Simulation summary

Task: estimate the DFT (LDA) result for B2NP (P-4m2) (+1% uniaxial strain along [001]).
Answer: computed band gap 0.5 eV

Q: What does DFT-PBEsol give for rock-salt hafnium nitride (Fm-3m) (at 3 GPa)?
A: The lattice constant a is 4.486 Å, the density is 14.16 g/cm³, the mean distance to the nearest neighbour is 2.243 Å, the shortest distance from Hf to its first shell of neighbours is 2.243 Å, the longest distance from Hf to its first shell of neighbours is 2.243 Å and the change in volume is -1.028 %.
Measurements on HfN (Fm-3m) at ambient pressure find a density of 14 g/cm³. Measurements on HfN (rock-salt, Fm-3m) at ambient pressure find a = 4.525 Å.

Task: estimate the HSE03 result for Al3PAs2 (P3m1).
Answer: computed smallest direct gap 2.813 eV

Q: What does PET-OMAD-S (machine-learned potential) give for Heusler HfAu2In?
A: The energy of formation is -0.4 eV per atom.

Task: estimate the MS2 result for ordered Mg0.5Zn0.5Te (P-4m2) (+1% biaxial strain in the (001) plane).
Answer: mean electron mass 0.16 electron masses

Task: estimate the PET-OMat-S (machine-learned potential) result for ZnSiN2 (zinc silicon nitride) (P3m1) (+2% biaxial strain in the (0001) plane).
Answer: volume 11 Å³ per atom

Q: What does SCAN give for ordered ScSe0.25S0.75 (Pm-3m) (remark: doubtful: it includes the strain energy of another functional's geometry)?
A: The energy of mixing from ScS and ScSe in the Fm-3m structure is 21.38 meV/atom.

Q: What does DFT-r2SCAN give for Pt2Si (diplatinum silicide) (I4/mmm) (at 6 GPa)?
A: The volume is 15 Å³ per atom.
As measured, Pt2Si (I4/mmm) at ambient pressure has a volume of 15.49 Å³/atom (diffraction).

Task: estimate the DFT-PBEsol result for InGaP2 (R-3m).
Answer: lattice constant a 3.728 Å, lattice constant c 18.29 Å, density 5.576 g/cm³ and mean distance to the nearest neighbour 2.599 Å

Task: estimate the DFT (LDA) result for TiWAlC (P6_3mc) (on the lattice of TiWRuC).
Answer: computed band gap 0.0 eV

Q: What does PET-OMAD-S (machine-learned potential) give for Sr3Ga3Si2GeH3 (R3)?
A: The shear modulus (Hill average) is 36.55 GPa, the Young's modulus (Hill average) is 88.51 GPa, the highest zone-centre vibration of the computed cell is 1107 cm⁻¹, the energy of mixing from SrGaGeH and SrGaSiH in the P3m1 structure is -0.140 meV/atom, the Poisson's ratio (Hill average) is 0.211 and the longitudinal speed of sound in a polycrystal is 4.662 km/s.

Task: estimate the DFT-PBEsol result for SiSn (P63mc) (+2.25% biaxial strain in the (0001) plane).
Answer: energy relative to the unstrained cell 11.16 meV/atom and mean in-plane stress, positive in tension 2.707 GPa